First-principles data

Sn8SSe4Te3 (space group Pm) by r2SCAN+rVV10 -> density 6.020 g/cm³, mean distance to the nearest neighbour 2.776 Å, lattice constant a 9.403 Å, lattice constant b 4.213 Å, lattice constant c 11.70 Å, β of the conventional cell 90.58 °
Cd4ZrCaSb4 (space group P2/m, monoclinic) by GGA-PBE (remark: doubtful) -> density of states within about 0.2 eV of the Fermi level 0.329 states/eV per atom
cubic PbRbI3 (space group Pm-3m, cubic), lattice fixed to that of CsPbI3 by MS2 -> hole mass (harmonic mean over directions) 0.124 m_e
Hf2CaSrO6 (space group P4/mmm, tetragonal), under 6 GPa by GGA-PBE -> lattice constant a 5.761 Å, lattice constant c 4.073 Å, density 7.131 g/cm³, mean distance to the nearest neighbour 2.205 Å, shortest distance from Hf to its first shell of neighbours 2.037 Å, longest distance from Hf to its first shell of neighbours 2.037 Å
W3Mo3Co7 (space group R3m) by DFT-LDA -> density of states within about 0.4 eV of the Fermi level 1.103 states/eV per atom, spin polarisation near the Fermi level -2.06 %
PtMnLa3Pr (space group I-4m2, tetragonal) by GGA-PBE -> volume 30 Å³/atom
Ti2HfSr3O9 (space group P4/mmm, tetragonal), +1.6% (110) biaxial strain, out-of-plane dimension fixed by r2SCAN meta-GGA -> mean distance to the nearest neighbour 2.151 Å, shortest distance from Ti to its first shell of neighbours 1.952 Å, longest distance from Ti to its first shell of neighbours 2.013 Å
BPS4 (space group I222), +3.6% biaxial strain in the (001) plane by DFT-LDA -> computed smallest direct gap 1.948 eV [experiment: unstrained BPS4 (alloy, Ibam): band gap 3.3 eV (UV-vis-NIR spectroscopy)]
AlTiO3 (space group R3c, rhombohedral) by GGA-PBEsol -> density 4.304 g/cm³, mean distance to the nearest neighbour 1.899 Å, lattice constant a 4.962 Å, lattice constant c 13.34 Å, mean distance from the Al site to its 6 nearest neighbours 1.933 Å
AgGeF6 (space group P-1) by DFT-LDA (remark: doubtful) -> formation energy -2.1 eV/atom
Ba2FeSnO6 (space group P4/mmm) by GGA-PBEsol -> volume 13 Å³/atom
AlIn5P6 (space group Cm, monoclinic), +3% axial strain along [001] at fixed cross-section by r2SCAN meta-GGA -> electron effective mass 0.09 m_e
ordered Ta0.25Nb0.75N (space group Pmm2, orthorhombic) by HSE06 hybrid DFT -> computed smallest direct gap 1.179 eV
ilmenite-type TaLiO3 by GGA-PBE -> electron effective mass 2.94 m_e
Cu2AgAuCe4 (space group Pmmm, orthorhombic) by PET-OMat-S (machine-learned potential) -> lowest optical phonon at the zone centre (negative if imaginary) -27.96 cm⁻¹
InScY2N4 (space group I4/mmm, tetragonal), (110) plane strained biaxially by -2% by PBE0 -> computed smallest direct gap 2.264 eV